DFT results

Calculations on BiBrCa4Te2 (space group I4/mmm) (under an applied pressure of 1 GPa) with DFT-r2SCAN yield an average volume per atom of 31 Å³/atom. Calculations on ordered YAs0.75Sb0.25 (space group Cmmm) with r2SCAN+SOC yield an average volume per atom of 26 Å³/atom. With PET-OMat-S (machine-learned potential), we obtain for Br6Cs2GaNa (space group Fm-3m) an average volume per atom of 35 Å³/atom. With SOGGA, we obtain for CaMgO5Zn3 (space group Imm2) an average volume per atom of 13 Å³/atom. Calculations on BaCa2Si6 (space group R-3) with DFT-PBEsol yield an average volume per atom of 22 Å³/atom. Calculations on Al4AsNP2 (space group Pm) with SOGGA11 yield an average volume per atom of 18 Å³/atom. Calculations on c-BN (uniaxial strain ε = +1.2% along [001]) with AM05 yield an average volume per atom of 6 Å³/atom. Experiment gives unstrained BN (F-43m) a volume of 5.91 Å³/atom (diffraction). With BLYP, we obtain for Fe2NiPd (space group Cmmm) an average volume per atom of 13 Å³/atom. With N12, we obtain for ordered NaBa0.5Sr0.5Bi (space group P-4m2) an average volume per atom of 41 Å³/atom. Calculations on CdO6PbTe (space group P312) with LAK yield an average volume per atom of 14 Å³/atom. With DFT (LDA), we obtain for VSb4 (space group C2/c) (remark: doubtful) an average volume per atom of 25 Å³/atom. Calculations on Cr4N (space group Cmmm) (under an applied pressure of 5 GPa) with DFT-r2SCAN yield an average volume per atom of 10 Å³/atom. Calculations on Sn6STe5 (space group P-3m1) (at 4 GPa) with optB88-vdW yield an average volume per atom of 29 Å³/atom. With DFT-r2SCAN, we obtain for Ag2As2Ba (space group I4/mmm) an average volume per atom of 24 Å³/atom. Measurements on Ag2As2Ba (I4/mmm) find a volume of 23.02 Å³/atom (295 K, diffraction). With MS2, we obtain for Pb2C (space group I-4m2) an average volume per atom of 25 Å³/atom. With mBEEF, we obtain for AuO8RbS2 (space group P-1) an average volume per atom of 15 Å³/atom. As measured, it has a volume of 14.54 Å³/atom (diffraction).